- monoclinic Mn3ReO6 (space group P21/c, No. 14): r2SCAN+rVV10 largest atomic moment 4.02 μB, magnetisation 0.10 T, size of the spin polarisation at Fermi level 53 %, lead of parallel spins over the best other order -58 meV per magnetic atom; vs expt.: ordered moment 4.5 μB (for Mn, the largest, on the perovskite's A sites, at 10 K, by neutron diffraction, on a powder)
- rhombohedral PdTcBr6 (space group R3, No. 146): r2SCAN+rVV10 largest atomic moment 2.10 μB, magnetisation 0.05 T
- rhombohedral Cs2NaVF6 (space group R-3m, No. 166): r2SCAN+U (remark: the magnetic order is undecided) largest atomic moment 1.55 μB, magnetisation 0.14 T, lead of parallel spins over the best other order 0.0 meV per magnetic atom
- monoclinic Y5Fe10Ir3 (space group C2/m, No. 12): DFT-PBE largest atomic moment 2.39 μB, magnetisation 0.87 T, size of the spin polarisation at Fermi level 12 %, lead of parallel spins over the best other order 5 meV per magnetic atom
- tetragonal Sr2FeTcO6 (space group I4/m, No. 87): r2SCAN+U largest atomic moment 3.94 μB, magnetisation 0.29 T, size of the spin polarisation at Fermi level 100 %, lead of parallel spins over the best other order -150 meV per magnetic atom
- cubic Fe2OsSi (space group F-43m, No. 216): DFT (r2SCAN) largest atomic moment 2.88 μB, magnetisation 1.26 T, size of the spin polarisation at Fermi level 35 %, lead of parallel spins over the best other order 70 meV per magnetic atom
- cubic V6O7 (space group Fm-3m, No. 225): DFT (r2SCAN) largest atomic moment 0.85 μB, magnetisation 0.02 T, size of the spin polarisation at Fermi level 20 %, lead of parallel spins over the best other order -16.4 meV per magnetic atom
- orthorhombic Mg2NiO2(BO3) (space group Pbam, No. 55): r2SCAN+U largest atomic moment 1.04 μB, magnetisation 0.00 T, lead of parallel spins over the best other order -8.2 meV per magnetic atom
- monoclinic Ni5O4(AsO4)2 (space group C2, No. 5): r2SCAN+U largest atomic moment 1.68 μB, magnetisation 0.12 T, lead of parallel spins over the best other order -3 meV per magnetic atom
- orthorhombic MnCuAu (space group Pnma, No. 62): DFT (r2SCAN) largest atomic moment 3.99 μB, magnetisation 1.08 T, size of the spin polarisation at Fermi level 7 %, lead of parallel spins over the best other order 28 meV per magnetic atom
- orthorhombic lithium cobalt silicate (space group Pmn21, No. 31): DFT-PBE largest atomic moment 2.35 μB, magnetisation 0.00 T, lead of parallel spins over the best other order -13 meV per magnetic atom
- tetragonal RbFePdF6 (space group P4/nmm, No. 129): r2SCAN+U largest atomic moment 3.95 μB, magnetisation 0.25 T
- tetragonal VMn4P4 (space group I4/m, No. 87): DFT-PBEsol largest atomic moment 0.70 μB, magnetisation 0.00 T, size of the spin polarisation at Fermi level 0.0 %, lead of parallel spins over the best other order -10 meV per magnetic atom
- tetragonal NaMnSe2 (space group I-42d, No. 122): DFT-PBE largest atomic moment 3.28 μB, magnetisation 0.00 T, size of the spin polarisation at Fermi level 0.0 %, lead of parallel spins over the best other order -59 meV per magnetic atom
- orthorhombic BaCrHO2 (space group Cmcm, No. 63): DFT-PBE largest atomic moment 1.91 μB, magnetisation 0.00 T, lead of parallel spins over the best other order -317 meV per magnetic atom
- BaCo2ThO6 (space group P21/m): r2SCAN+U largest atomic moment 2.85 μB, magnetisation 0.00 T, lead of parallel spins over the best other order -23 meV per magnetic atom